compound; space group; system; functional; remark; top zone-centre optical mode [cm⁻¹]; measured
Hg4ZnS4Te; Imm2; -; PBEsol; without LO-TO splitting; 273; -
LaZr3N4; Pm-3m; -; r²SCAN; without LO-TO splitting; 564; -
Ruddlesden-Popper Sr3Fe2O6; -; -; r²SCAN; "not the ground state; without LO-TO splitting"; 618; -
Ag2Bi2O2SSe; P4mm; -; vdW-DF2; without LO-TO splitting; 378; -
Ag2ZnSnS3Se; P1; -; PBEsol; without LO-TO splitting; 327; -
VGa; Cmcm; -; r²SCAN; without LO-TO splitting; 319; -
TiHfCAs; P6_3mc; -; HSE06; without LO-TO splitting; 541; -
Sc2AgSn; Fm-3m; -; rev-vdW-DF2; without LO-TO splitting; 210; -
MnCr2CuN; P4/mmm; -; MACE-MPA-0 (machine-learned potential); without LO-TO splitting; 541; -
GeB2Se4; I422; -; PBEsol; without LO-TO splitting; 695; -
SnC5Si2; Amm2; -; PBEsol; without LO-TO splitting; 1197; -
Sn2Pb3Si3; Cmm2; -; r²SCAN; without LO-TO splitting; 368; -
CdRhPdZn; F-43m; on the lattice of MgRhPdZn; HSE06; without LO-TO splitting; 222; -
zinc tin nitride; R3m; -; PBEsol; without LO-TO splitting; 624; -
Cd4HgSeTe4; R3m; -; Stillinger-Weber (force field); without LO-TO splitting; 234; -
strontium carbonate; R3m; ε_[1-100] = +2%, uniaxial; r2SCAN+D3(BJ)-ATM; without LO-TO splitting; 1442; unstrained SrCO3 (Pnma): highest zone-centre phonon = 1546 cm⁻¹ (298 K, Raman spectroscopy)
Ba2Ag2S2Se; C2/m; (001) in-plane biaxial strain of +1.5%; r²SCAN; without LO-TO splitting; 213; -
MgCaGe2P4; I-4; -; PET-OMat-S (machine-learned potential); without LO-TO splitting; 378; -
hexagonal diamond Si; P63/mmc; +1.5% shear strain between [1-100] and [0001]; r²SCAN; without LO-TO splitting; 514; unstrained Si (4-layer polytype, P63/mmc): highest zone-centre phonon = 516 cm⁻¹ (powder, Raman at room temperature)
LaSc2Ga3; P4/mmm; (001) in-plane biaxial strain of +1.6%; HSE06; without LO-TO splitting; 230; -
tin sesquioxide; P2_1/c; -; PBEsol; without LO-TO splitting; 628; -
BaLa; Cmmm; -; MACE-MPA-0 (machine-learned potential); "doubtful: it relaxed to a cell whose proportions differ from the given one's by over 8%; without LO-TO splitting"; 54; -
Ca2AuO2Br; R-3m; (0001) plane strained biaxially by -4.5%, remaining dimensions unchanged; PBEsol; without LO-TO splitting; 628; -
TlNbO4; P2/c; -; r²SCAN; without LO-TO splitting; 775; -
SiGe3; R3m; (0001) in-plane biaxial strain of -1.5%; Tersoff (force field); without LO-TO splitting; 448; -
Sr2AlO4; I4/mmm; -; PBEsol; without LO-TO splitting; 647; -
SrCa2NSb; P4/mmm; -; PBEsol; without LO-TO splitting; 315; -
Ba3Mg2Cu2As4; P-3m1; -; r²SCAN; without LO-TO splitting; 290; -
gadolinium aluminate; R-3c; -; MACE-MPA-0 (machine-learned potential); without LO-TO splitting; 740; -
Si2CGe; R3m; -; PBEsol; without LO-TO splitting; 752; -
ScV3O6; R3; -; r²SCAN; without LO-TO splitting; 614; -
Ca2MgS3; P-3m1; -; PBEsol; without LO-TO splitting; 342; -